| Formula | Symmetry | Theory | Remark | Result | experimental value |
|---|---|---|---|---|---|
| Y5Sc4Rh4 | I4/m, #87 | PET-MAD-S 1.6 (machine-learned potential) | - | VRH shear modulus G 22.31 GPa; VRH-averaged elastic modulus E 60.53 GPa; elastic modulus C11 91.28 GPa; elastic modulus C12 55.27 GPa; elastic modulus C13 60.42 GPa; elastic modulus C33 100.0 GPa | - |
| CaZrAsPO8 | Cm, #8 | r²SCAN | - | VRH shear modulus G 36.84 GPa; VRH-averaged elastic modulus E 93.02 GPa; mixing energy relative to CaZrP2O8 and CaZrAs2O8 in the C2/m structure 4.941 meV per atom; ν_VRH 0.263; polycrystalline P-wave velocity 5.563 km/s; S-wave velocity of the polycrystalline material 3.157 km/s | - |
| rock-salt CaO | Fm-3m | PBEsol | - | VRH shear modulus G 80.21 GPa; VRH-averaged elastic modulus E 195.5 GPa; elastic modulus C11 228.5 GPa; elastic modulus C12 59.27 GPa; elastic modulus C44 77.41 GPa; ν_VRH 0.218 | shear modulus = 81 GPa, Young's modulus = 181 GPa (polycrystal, 273 K), C11 = 224 GPa (cubic), C12 = 60 GPa, C44 = 80 GPa (Brillouin scattering), Poisson's ratio = 0.21 (lime) |
| MgPb3S2Se2 | R3m, #160 | PET-MAD-S 1.6 (machine-learned potential) | - | VRH shear modulus G 26.71 GPa; VRH-averaged elastic modulus E 69.10 GPa; elastic modulus C11 83.47 GPa; elastic modulus C12 37.36 GPa; elastic modulus C13 43.14 GPa; elastic modulus C33 88.18 GPa | - |
| MgZnGe2P4 | I-4, #82 | PET-OMat-S (machine-learned potential) | - | VRH shear modulus G 38.94 GPa; VRH-averaged elastic modulus E 98.03 GPa; elastic modulus C11 104.3 GPa; elastic modulus C12 49.45 GPa; elastic modulus C13 50.66 GPa; elastic modulus C33 99.70 GPa | - |
| LaZn3Si | Fmm2, #42 | MACE-MPA-0 (machine-learned potential) | - | VRH shear modulus G 45.64 GPa; VRH-averaged elastic modulus E 113.9 GPa; elastic modulus C11 131.3 GPa; elastic modulus C12 32.09 GPa; elastic modulus C13 58.71 GPa; elastic modulus C33 115.2 GPa | - |
| NbV7W6 | Pm, #6 | PET-MAD-S 1.6 (machine-learned potential) | - | VRH shear modulus G 63.26 GPa; VRH-averaged elastic modulus E 170.8 GPa; highest phonon frequency at q = 0 for the cell used in the calculation 276.4 cm⁻¹; mixing energy relative to V4W3 and Nb4W3 in the R-3m structure 11.12 meV per atom; ν_VRH 0.350; polycrystalline P-wave velocity 4.707 km/s | - |
| GaSe | Fm-3m, #225 | MACE-MPA-0 (machine-learned potential) | - | VRH shear modulus G 28.19 GPa; VRH-averaged elastic modulus E 72.51 GPa; elastic modulus C11 104.7 GPa; elastic modulus C12 32.44 GPa; elastic modulus C44 23.85 GPa; ν_VRH 0.286 | - |
| Al3InN4 | Amm2, #38 | PET-MAD-S 1.6 (machine-learned potential) | - | VRH shear modulus G 89.82 GPa; VRH-averaged elastic modulus E 230.6 GPa; mixing energy relative to AlN and InN in the P42/mnm structure 66.49 meV per atom; ν_VRH 0.284; hardness (Vickers, empirical estimate) 13.56 GPa; polycrystalline P-wave velocity 8.296 km/s | - |
| Mg4Ag5Bi | P4/mmm, #123 | PET-OMat-S (machine-learned potential) | - | VRH shear modulus G 16.80 GPa; VRH-averaged elastic modulus E 46.03 GPa; elastic modulus C11 70.78 GPa; elastic modulus C12 54.42 GPa; elastic modulus C13 55.58 GPa; elastic modulus C33 61.47 GPa | - |
| Ba2NiCu | R3m, #160 | MACE-MPA-0 (machine-learned potential) | - | VRH shear modulus G 5.76 GPa; VRH-averaged elastic modulus E 14.76 GPa; elastic modulus C11 34.01 GPa; elastic modulus C12 13.54 GPa; elastic modulus C13 1.76 GPa; elastic modulus C33 13.75 GPa | - |
| Eu2Mg4SiGe3 | Amm2, #38 | PET-OMat-S (machine-learned potential) | - | VRH shear modulus G 28.99 GPa; VRH-averaged elastic modulus E 72.77 GPa; highest phonon frequency at q = 0 for the cell used in the calculation 321.6 cm⁻¹; mixing energy relative to EuMg2Ge2 and EuMg2Si2 in the I4/mmm structure 1.291 meV per atom; ν_VRH 0.255; polycrystalline P-wave velocity 4.301 km/s | - |
| HgZnSSe | Pm | PET-MAD-S 1.6 (machine-learned potential) | - | VRH shear modulus G 19.83 GPa; VRH-averaged elastic modulus E 53.31 GPa; ν_VRH 0.344; polycrystalline P-wave velocity 3.599 km/s; S-wave velocity of the polycrystalline material 1.754 km/s; elastic Debye temperature θD 202.6 K | - |
| CaCu2SiSe4 | I222, #23 | PET-OMat-S+D3(BJ) (machine-learned potential) | - | VRH shear modulus G 20.64 GPa; VRH-averaged elastic modulus E 54.31 GPa; highest phonon frequency at q = 0 for the cell used in the calculation 411.5 cm⁻¹; ν_VRH 0.316; polycrystalline P-wave velocity 3.873 km/s; S-wave velocity of the polycrystalline material 2.009 km/s | - |
| MgAl2GeN4 | I-42m, #121 | PET-OMat-S (machine-learned potential) | - | VRH shear modulus G 101.6 GPa; VRH-averaged elastic modulus E 253.9 GPa; elastic modulus C11 259.5 GPa; elastic modulus C12 115.0 GPa; elastic modulus C13 136.2 GPa; elastic modulus C33 231.5 GPa | - |
| GdCuGe | P63/mmc | PET-OMat-S (machine-learned potential) | - | VRH shear modulus G 51.39 GPa; VRH-averaged elastic modulus E 127.2 GPa; elastic modulus C11 176.2 GPa; elastic modulus C12 51.13 GPa; elastic modulus C13 53.27 GPa; elastic modulus C33 92.14 GPa | - |
| Al3InGa6P10 | P1, #1 | MACE-MPA-0+D3(BJ) (machine-learned potential) | - | VRH shear modulus G 40.61 GPa; VRH-averaged elastic modulus E 105.5 GPa; highest phonon frequency at q = 0 for the cell used in the calculation 439.3 cm⁻¹; mixing energy relative to In2Ga3P5 and Al2Ga3P5 in the Imm2 structure 2.484 meV per atom; ν_VRH 0.299; hardness (Vickers, empirical estimate) 6.132 GPa | - |
| Mn3CrCo4Ge4 | C2/m, #12 | PET-OMat-S (machine-learned potential) | - | VRH shear modulus G 60.84 GPa; VRH-averaged elastic modulus E 160.5 GPa; highest phonon frequency at q = 0 for the cell used in the calculation 297.9 cm⁻¹; mixing energy relative to MnCoGe and CrCoGe in the P63/mmc structure 0.005 meV per atom; ν_VRH 0.319; polycrystalline P-wave velocity 5.238 km/s | - |
| Sr6Te2SeI6 | C2/m, #12 | MACE-MPA-0+D3(BJ) (machine-learned potential) | - | VRH shear modulus G 9.42 GPa; VRH-averaged elastic modulus E 24.64 GPa; highest phonon frequency at q = 0 for the cell used in the calculation 154.3 cm⁻¹; mixing energy relative to Sr2TeI2 and Sr2SeI2 in the R-3m structure 4.003 meV per atom; ν_VRH 0.309 | - |
| ZnCdSn2Sb4 | I-4, #82 | PBEsol | - | VRH shear modulus G 20.83 GPa; VRH-averaged elastic modulus E 54.16 GPa; highest phonon frequency at q = 0 for the cell used in the calculation 189.6 cm⁻¹; mixing energy relative to ZnSnSb2 and CdSnSb2 in the I-42d structure 3.449 meV per atom; ν_VRH 0.300; polycrystalline P-wave velocity 3.564 km/s | - |
| NbNi2Zn3 | P4/mmm | PET-OMat-S (machine-learned potential) | - | VRH shear modulus G 43.25 GPa; VRH-averaged elastic modulus E 118.0 GPa; elastic modulus C11 177.8 GPa; elastic modulus C12 121.3 GPa; elastic modulus C13 139.7 GPa; elastic modulus C33 148.2 GPa | - |
| Hf5Se8 | C2/m, #12 | MACE-MPA-0 (machine-learned potential) | - | VRH shear modulus G 31.65 GPa; VRH-averaged elastic modulus E 79.30 GPa; highest phonon frequency at q = 0 for the cell used in the calculation 210.3 cm⁻¹; ν_VRH 0.253; polycrystalline P-wave velocity 3.416 km/s; S-wave velocity of the polycrystalline material 1.965 km/s | - |
| In6Bi2SbSe3 | C2/m | PET-MAD-S 1.6 (machine-learned potential) | - | VRH shear modulus G 28.18 GPa; VRH-averaged elastic modulus E 72.54 GPa; highest phonon frequency at q = 0 for the cell used in the calculation 155.6 cm⁻¹; ν_VRH 0.287; polycrystalline P-wave velocity 3.574 km/s; S-wave velocity of the polycrystalline material 1.953 km/s | - |
| Mg2SeIBr | C2/m, #12 | rVV10 | - | VRH shear modulus G 12.97 GPa; VRH-averaged elastic modulus E 33.67 GPa; highest phonon frequency at q = 0 for the cell used in the calculation 308.1 cm⁻¹; mixing energy relative to Mg2SeI2 and Mg2SeBr2 in the P-3m1 structure -0.227 meV per atom; ν_VRH 0.298 | - |
| Ti8Mn2Co3Rh3 | I4/mmm | PET-OMat-S (machine-learned potential) | - | VRH shear modulus G 57.87 GPa; VRH-averaged elastic modulus E 155.8 GPa; highest phonon frequency at q = 0 for the cell used in the calculation 342.9 cm⁻¹; mixing energy relative to Ti4MnRh3 and Ti4MnCo3 in the P4/mmm structure 11.33 meV per atom; ν_VRH 0.346; polycrystalline P-wave velocity 5.808 km/s | - |
| NiAuSn2 | Pmmn | SevenNet-l3i5 (machine-learned potential) | - | VRH shear modulus G 13.39 GPa; VRH-averaged elastic modulus E 38.09 GPa; ν_VRH 0.422; polycrystalline P-wave velocity 3.172 km/s; S-wave velocity of the polycrystalline material 1.164 km/s; elastic Debye temperature θD 143.3 K | - |
| Fe2CoPt3 | Cmmm, #65 | EAM (force field) | - | VRH shear modulus G 59.67 GPa; VRH-averaged elastic modulus E 164.2 GPa; ν_VRH 0.376; polycrystalline P-wave velocity 4.287 km/s; S-wave velocity of the polycrystalline material 1.914 km/s; elastic Debye temperature θD 274.5 K | - |
| Be2Si2As3P | Pm, #6 | r²SCAN | - | VRH shear modulus G 63.07 GPa; VRH-averaged elastic modulus E 151.1 GPa; mixing energy relative to BeSiP2 and BeSiAs2 in the Pmn21 structure 2.032 meV per atom; ν_VRH 0.198; polycrystalline P-wave velocity 6.725 km/s; S-wave velocity of the polycrystalline material 4.128 km/s | - |
| Sr2UAg2S5 | C2/m, #12 | MACE-MPA-0 (machine-learned potential) | - | VRH shear modulus G 20.84 GPa; VRH-averaged elastic modulus E 54.07 GPa; highest phonon frequency at q = 0 for the cell used in the calculation 269.2 cm⁻¹; ν_VRH 0.297; polycrystalline P-wave velocity 3.645 km/s; S-wave velocity of the polycrystalline material 1.959 km/s | - |
| Ti3IrCo2 | P4/mmm | MACE-MPA-0 (machine-learned potential) | doubtful: it relaxed to a cell whose proportions differ from the given one's by over 8% | VRH shear modulus G 34.17 GPa; VRH-averaged elastic modulus E 96.15 GPa; elastic modulus C11 205.1 GPa; elastic modulus C12 180.8 GPa; elastic modulus C13 154.0 GPa; elastic modulus C33 181.7 GPa | - |
| CuAgSi4P6 | Cm | SevenNet-l3i5 (machine-learned potential) | - | VRH shear modulus G 31.54 GPa; VRH-averaged elastic modulus E 83.50 GPa; highest phonon frequency at q = 0 for the cell used in the calculation 435.6 cm⁻¹; mixing energy relative to CuSi2P3 and AgSi2P3 in the Imm2 structure 3.841 meV per atom; ν_VRH 0.324; polycrystalline P-wave velocity 5.881 km/s | - |
| Ag2CdGeSe3Te | Cm, #8 | PBEsol | - | VRH shear modulus G 14.47 GPa; VRH-averaged elastic modulus E 39.64 GPa; ν_VRH 0.369; polycrystalline P-wave velocity 3.444 km/s; S-wave velocity of the polycrystalline material 1.567 km/s; elastic Debye temperature θD 175.4 K | - |